| Formula | Space group | System | Method | Remark | Result | experimental value |
|---|---|---|---|---|---|---|
| Mg₂Fe₃P | #166 | neutral V_Fe defect, supercell of 24 atoms | DFT-PBEsol | not the ground state | density of states within about 0.4 eV of the Fermi level 0.782 states/eV per atom; spin polarisation near the Fermi level -34.06 %; net spin moment of the cell 17.07 μB; largest spin moment on one atom 1.731 μB | - |
| InSiS3 | - | sheet | LAK | - | ionization energy 6.4 eV | - |
| HfZr₆In | #123 | neutral Hfᵢ defect, supercell of 32 atoms | HISS | - | density of states within about 0.4 eV of the Fermi level 0.816 states/eV per atom | - |
| Sc5GeSe3S2 | Cm | - | DFT-r2SCAN | - | density of states within about 0.4 eV of the Fermi level 0.231 states/eV per atom; shear modulus (Hill average) 53.20 GPa; Young's modulus (Hill average) 129.5 GPa; energy of mixing from Sc5GeSe5 and Sc5GeS5 in the C2/m structure 6.392 meV/atom; Poisson's ratio (Hill average) 0.217; longitudinal speed of sound in a polycrystal 5.876 km/s | - |
| Hf₃Si (111) | #221 | film thickness 9.7 Å | r2SCAN+SOC | - | work function 4.2 eV | - |
| InBr₃ | #12 | ultrathin sheet, 1 ML | rev-vdW-DF2 | - | cleavage energy 0.2 J/m2 | - |
| A15 Nb₃Al | #223 | - | vdW-DF3-opt1 | - | density of states within about 0.4 eV of the Fermi level 1.257 states/eV per atom | - |
| BaScIrO6 | P312 | neutral H interstitial, 27-atom cell | DFT-r2SCAN | - | largest shift of a host atom 0.228 Å | - |
| SrBi2Al2O7 | R32 | Ge substituting for Al, 1 in 8 | DFT-r2SCAN | - | lattice constant a 5.435 Å; lattice constant c 23.28 Å; mean distance from the doped site to its 4 nearest neighbours 1.756 Å; change in volume per atom -0.297 % | - |
| HfGaS | P4/nmm | neutral Hf vacancy, 24-atom cell, from the pure elements | DFT-HSE06 | doubtful: it includes the strain energy of another functional's geometry | formation energy 4.1 eV | - |
| Li₂BF₅ | #70 | Ge_B defect, 1 in every 4 substituted | SOGGA | - | net spin moment of the cell 1 μB; largest spin moment on one atom 0.369 μB | - |
| Ga₄AlAsSb₄ | #8 | - | DFT (LDA) | - | theoretical gap between filled and empty levels 0.000 eV | - |
| U₂SbN₂ (112̄0) | #164 | film thickness 5.7 Å | rev-vdW-DF2+SOC | doubtful: the cells may be in different spin or electronic states, so their differences needn't come from the stated change | largest spin moment on one atom 1.090 μB; largest orbital moment on one atom, in size 1.482 μB | - |
| La₈P₃NS₃ | #166 | Cl_S defect, 1 in every 6 substituted | DFT-PBEsol | - | substitution energy 0.5 eV | - |
| TiS | P63/mmc | Ru substituting for Ti, 1 in 18 | OFR2 | doubtful: it includes the strain energy of another functional's geometry | substitution energy 2.9 eV | - |
| RuCuO₄ | #30 | - | DFT-HSE06 | - | density of states within about 0.4 eV of the Fermi level 0.321 states/eV per atom | - |
| HfZr2N | R-3m | (11-20) surface, 8.0 Å film | DFT-r2SCAN | - | work function 3.1 eV | - |
| Ta2WMoSe8 | P1 | S substituting for Se (site 7 of 8), 1 in 16 | optB88-vdW | doubtful: the cells may differ in a second way, such as a distortion that only some of them made, so their differences needn't come from the stated change | density of states within about 0.4 eV of the Fermi level 0.451 states/eV per atom | - |
| CoSeBr | C2/m | sheet, 1 layer | HISS | - | theoretical band gap 2.6 eV | - |
| Hg₃ZnTe₄ | #38 | As_Te defect (next to 3 Hg and 1 Zn), dopant: As, 25% | DFT-HSE06 | - | theoretical gap between filled and empty levels 0.000 eV | - |
| hR6-CaSi₂ | - | Sr_Ca defect, 1 in every 8 substituted | DFT-PBEsol | - | density of states within about 0.4 eV of the Fermi level 0.195 states/eV per atom | - |
| Ba3CaMg2 | P4/mmm | - | DFT-PBEsol | - | formation energy 0.0 eV/atom | - |
| Sc₄Pd₂AuGa (101̄0) | #166 | film thickness 6.7 Å | DFT-PBEsol | - | density of states within about 0.2 eV of the Fermi level 0.682 states/eV per atom | - |
| Ag2In | - | (101) film, about 8 Å thick ({610} on the underlying cubic axes), with Au for the outermost In | WC | - | theoretical band gap 0.0 eV | - |
| VSn3SSe7 | Pm | - | r2SCAN+D3(BJ) | - | volume 25 Å³/atom | - |
| MoSSe | #160 | - | rVV10 | - | volume 20 Å³/atom | - |
| SrWO₄ | #15 | Re_W defect, 1 in every 4 substituted | r2SCAN+rVV10 | - | substitution energy 3.2 eV | - |
| Sr₇H₁₂Br₂ | #174 | neutral V_H defect (14-fold site), 63-atom simulation cell, with respect to the elemental phases | MACE-MPA-0 (machine-learned potential) | - | formation energy 1.1 eV | - |
| orthorhombic CaHfO₃ | #62 | - | DFT-r2SCAN | - | lattice constant a 5.733 Å; lattice constant b 7.966 Å; lattice constant c 5.557 Å | a = 5.733, b = 7.98, c = 5.57 Å (powder, X-ray diffraction, on the paper's own axes) |
| CrBr₂ (001) | #136 | film thickness 9.4 Å | DFT-r2SCAN | - | largest spin moment on one atom 3.683 μB | - |
| NaAuS | #194 | neutral V_Au defect, 24-atom simulation cell, with respect to the elemental phases | DFT (LDA) | doubtful: it includes the strain energy of another functional's geometry | formation energy 0.0 eV | - |
| Hf₂Zr₃Se₁₀ | #12 | ultrathin sheet, 2 monolayers | r2SCAN+D3(BJ) | - | cleavage energy 0.4 J/m2 | - |